Calculated properties

We ran DFT-r2SCAN on SnGe2Si3N8 (C2) (-2.4% biaxial strain in the (001) plane, other dimensions held) and found that its calculated band-gap energy is 3.08 eV.
We ran DFT-r2SCAN on Cr4GaSe8 (F-43m, No. 216) and found that its calculated band-gap energy is 0.00 eV.
When Ba2SbVO6 (P4/mmm, No. 123) (FM spin arrangement) is calculated with DFT-HSE06, the calculated band-gap energy is 0.00 eV.
We ran DFT-HSE06 on KCuH2O2 (C2, No. 5) and found that its calculated band-gap energy is 4.10 eV.
We ran DFT-PBEsol on InGa2Al3N6 (P3m1, No. 156) and found that its calculated band-gap energy is 1.18 eV.
When VHf2NbO8 (Cmm2, No. 35) is calculated with DFT-r2SCAN, the calculated band-gap energy is 0.33 eV.
When AgCuCl2 (P3m1, No. 156) (+2.4% (0001) biaxial strain) is calculated with DFT-HSE06, the calculated band-gap energy is 2.09 eV.
When Cd2HgS2Se (P3m1, No. 156) (1 GPa) is calculated with HSE06@PBE, the calculated band-gap energy is 0.98 eV.
We ran DFT-PBE on HfSiC2 (P63mc, No. 186) and found that its calculated band-gap energy is 1.04 eV.
When stannite-type silver zinc tin sulfide (+2.4% (100) biaxial strain) is calculated with GLLB-SC, the calculated band-gap energy is 1.03 eV.
When InGa5P3As3 (Cm) is calculated with GW (G0W0 from PBE), the calculated band-gap energy is 1.42 eV.
When V2NbMoO8 (Pm) is calculated with DFT-PBEsol, the calculated band-gap energy is 0.00 eV.
We ran DFT-PBEsol on Hf3VC2N2 (P3m1, No. 156) (lattice fixed to that of Nb3VC2N2) and found that its calculated band-gap energy is 0.00 eV.
We ran r²SCAN+rVV10 on Pb4SSe3 (P4/mmm) and found that its calculated band-gap energy is 0.52 eV.
We ran PBE0@PBE on GeSiN2O (Cc, No. 9) and found that its calculated band-gap energy is 5.96 eV.
We ran PBE+D3(BJ) on Se (P3121) (+3.6% shear strain between [0001] and [11-20]) and found that its calculated band-gap energy is 0.36 eV. Measurements on unstrained Se (hexagonal, P3121) find a band gap of 1.74 eV (300 K).
We ran HSE06@PBE on 10H-silicon carbide (P3m1, No. 156) ((0001) plane strained biaxially by +3.6%, remaining dimensions unchanged) and found that its calculated band-gap energy is 2.73 eV. In experiments on unstrained SiC (phase not stated), the band gap is 3.2 eV.
When AlBN2 (P3m1, No. 156) (-1% (0001) biaxial strain) is calculated with GW (G0W0 from PBE), the calculated band-gap energy is 5.20 eV.
We ran HSE06@PBE on ZnSnO2 (P4mm, No. 99) and found that its calculated band-gap energy is 2.23 eV.
When SnGeSeTe (Pmn21, No. 31) (uniaxially strained by -1% along [001]) is calculated with optB88-vdW, the calculated band-gap energy is 0.56 eV.
We ran DFT-PBEsol on ordered Cd0.25Zn0.75S (P3m1, No. 156) and found that its calculated band-gap energy is 1.53 eV. Experiment gives Cd0.25Zn0.75S (alloy, P63mc) a band gap of 3.2 eV (film, optical absorption).
We ran vdW-DF-C09 on AlTaO4 (aluminum tantalate) (Cmc21, No. 36) (+1.5% (001) biaxial strain) and found that its calculated band-gap energy is 2.93 eV.
We ran rSCAN on MnSe (P63/mmc) (+1% biaxial strain in the (10-10) plane) and found that its calculated band-gap energy is 0.49 eV. Experiment gives unstrained MnSe (NaCl type, Fm-3m) a band gap of 2.5 eV.
We ran DFT-PBE on TaSb2PO10 (Amm2, No. 38) and found that its calculated band-gap energy is 1.11 eV.
When CuAu-ordered GaInSb2 (P-4m2) is calculated with DFT-r2SCAN (remark: doubtful: so small a gap may close between the k-points), the calculated band-gap energy is 0.08 eV. In experiments on Ga0.5In0.5Sb (alloy, F-43m), the band gap is 0.43 eV.
We ran DFT-HSE06 on Sc2CO (R3m, No. 160) and found that its calculated band-gap energy is 1.87 eV.
When Cd2SSe (Cm) (+1.5% shear strain between [100] and [010]) is calculated with HSE06@PBE, the calculated band-gap energy is 1.59 eV.
When TaVWN3 (Amm2, No. 38) (6 GPa) is calculated with DFT-r2SCAN, the calculated band-gap energy is 0.00 eV.
We ran DFT-HSE06 on ordered Ge0.5Si0.5P (P3m1, No. 156) and found that its calculated band-gap energy is 1.55 eV.
We ran DFT-PBEsol on ordered Si0.5Ge0.5 (P-3m1, No. 164) (-1.2% (0001) biaxial strain) (remark: doubtful: the gap is so narrow that the bands may be crossed or inverted) and found that its calculated band-gap energy is 0.06 eV. In experiments on Si0.5Ge0.5 (alloy, amorphous), the optical gap is 1.43 eV (film, hydrogenated a-Si,Ge:H, about 50 at.% Ge, magnetron sputtered, Tauc plot).
We ran PBE0@PBE on a nanosheet of ordered As2Se1.5S1.5 (+4% uniaxial strain along the shortest lattice vector) and found that its calculated band-gap energy is 3.35 eV.
When Pb2HfSnO6 (I4mm, No. 107) (6 GPa) is calculated with DFT-PBEsol, the calculated band-gap energy is 2.40 eV.